Calculated properties

Within MACE-MPA-0 (machine-learned potential), cubic AlCoMnNb [F-43m] is found to have a shear modulus (VRH average) of 95.50 GPa, a Hill Young's modulus E<sub>H</sub> of 242.5 GPa, a C11 of 271.6 GPa, a C12 of 127.7 GPa and a C44 of 115.4 GPa.
Within r²SCAN, β-Si<sub>3</sub>N<sub>4</sub> (P63 starting geometry) (remark: doubtful: it includes the strain energy of another functional's geometry) is found to have a relative energy vs. the P63/m polymorph of -0.01 meV atom⁻¹.
Within CHGNet 0.3.0 (machine-learned potential), α-MoSi<sub>2</sub> (ε<sub>biax</sub> = +2% in the (110) plane, all other strains zero) is found to have a strain energy of 12.49 meV atom⁻¹ and an average in-plane stress (tensile positive) of 6.551 GPa.
Within PBEsol, Cu is found to have a lattice parameter along the a axis of 3.555 Å, a ρ of 9.396 g cm⁻³ and a mean nearest-neighbour distance of 2.514 Å. Measurements on it find a = 3.62 Å (fcc) and a density of 8.96 g/cm³ (fc cubic, 293 K).
Within GLLB-SC, orthorhombic tridymite (SiO<sub>2</sub>) [C222<sub>1</sub>] (under uniaxial strain of +3% in the [010] direction) is found to have an electron effective mass m* of 0.60 m₀. Experiment gives SiO2 (amorphous) an electron mass of 0.5 m_e (film, tunnelling effective mass, thermally grown thin oxide, Fowler-Nordheim tunnelling).
CdZnSSe [Cm] (-3% biaxial strain in the (010) plane) was studied in PET-MAD-S 1.6+D3(BJ) (machine-learned potential), where its strain energy equals 13.11 meV atom⁻¹ and its average in-plane stress (tensile positive) equals -2.834 GPa.
rhombohedral Mg<sub>2</sub>SiGeO<sub>6</sub> [R3] was studied in PBE, where its calculated band gap equals 4.43 eV.
Within PBEsol, rhombohedral ordered Ge<sub>2.5</sub>Si<sub>0.5</sub>N<sub>4</sub> [R-3m] is found to have a C13 of 83.19 GPa, a C33 of 562.8 GPa and a C44 of 156.3 GPa.
Ti2CrCN2 [P-3m1] (-2.25% biaxial strain in the (11-20) plane) was studied in PBEsol, where its lattice strain Δd/d<sub>0</sub> of the (11-20) planes equals 1.340 %.
Within MACE-MPA-0 (machine-learned potential), rhombohedral TiWCSi [R3m] is found to have an atomic volume of 12.9 Å3/atom.
Within MEAM (force field), CsCl-type CoTi (under uniaxial strain of -1.5% in the [111] direction) is found to have a strain energy of 2.765 meV atom⁻¹ and a stress along the uniaxial loading direction (positive for tension) of -4.785 GPa.
InSbCl3I3 [P3] was studied in PBE+D3(BJ), where its atomic volume equals 34.4 Å3/atom.
A 2D sheet of ordered Hf<sub>0.5</sub>Zr<sub>0.5</sub>Se<sub>2</sub> was studied in LDA, where its conduction band minimum below the vacuum level equals 5.36 eV.
Within TPSS, tetragonal ZnCoCs<sub>6</sub>Cl<sub>10</sub> [I-42m] is found to have a net magnetic moment μ of 0.17 μB per atom.
Within PET-MAD-S 1.6 (machine-learned potential), rhombohedral Mg<sub>2</sub>BVO<sub>6</sub> [R3] (under uniaxial strain of -3% in the [11-20] direction) is found to have a strain energy of 7.080 meV atom⁻¹ and a stress along the uniaxial loading direction (positive for tension) of -8.076 GPa.
Within PBEsol, tetragonal AlBN<sub>2</sub> [P-4m2] is found to have a lattice parameter along the a axis of 2.796 Å, a cell parameter along the c axis of 4.126 Å, a ρ of 3.389 g cm⁻³, a mean nearest-neighbour distance of 1.693 Å, a shortest Al–neighbor distance in the first coordination shell of 1.842 Å and a longest center-to-vertex distance in the Al coordination polyhedron of 1.842 Å.
Within PBE, BaTaO3 [Pm-3m] (-1.5% biaxial strain in the (111) plane) (remark: without LO-TO splitting) is found to have a maximum zone-center phonon frequency (no LO-TO splitting) of 568 cm^-1.
Within LDA, Cu2FeSnS4 [Fmm2] (+4.5% biaxial strain in the (100) plane) is found to have a lattice parameter along the a axis of 7.171 Å, a lattice parameter b of 7.877 Å, a cell parameter along the c axis of 10.86 Å, a ρ of 4.653 g cm⁻³, a mean nearest-neighbour distance of 2.270 Å and a shortest Cu–neighbor distance in the first coordination shell of 2.275 Å. Experimentally, unstrained Cu2FeSnS4 (stannite, I-42m) has a density of 4.5 g/cm³.
wurtzite AlAs [P63mc] was studied in GFN1-xTB (tight binding), where its atomic volume equals 21.7 Å3/atom. Experimentally, AlAs (F-43m) has a volume of 22.67 Å³/atom (diffraction).
Within PBEsol, CaCu5-type Cu<sub>5</sub>Sr [P6/mmm] (biaxially strained by -3% in the (0001) plane) (remark: without LO-TO splitting) is found to have a maximum zone-center phonon frequency (no LO-TO splitting) of 254 cm^-1.
Within PET-OMat-S (machine-learned potential), rhombohedral ordered PbS<sub>0.4</sub>Se<sub>0.6</sub> [R-3m] (under uniaxial strain of +1% in the [11-20] direction) is found to have a strain energy of 0.386 meV atom⁻¹ and a stress along the uniaxial loading direction (positive for tension) of 0.449 GPa.
Within LDA, monoclinic SnIn<sub>2</sub>HgMg<sub>2</sub> [Pm] is found to have an atomic volume of 22.2 Å3/atom.
tetragonal ordered In<sub>0.8</sub>Ga<sub>0.2</sub>P [I-4m2] was studied in LDA, where its atomic volume equals 23.8 Å3/atom.
Within PBE, cubic BiFeRu<sub>2</sub> [Fm-3m] (lattice fixed to that of Ru<sub>2</sub>FeSn) is found to have a largest single-site spin moment (m<sub>max</sub>) of 3.055 μ_B, an orientationally averaged unscreened plasma frequency of 3.999 eV and an orientation-averaged ρλ product of 13.09 10⁻¹⁶ Ω m².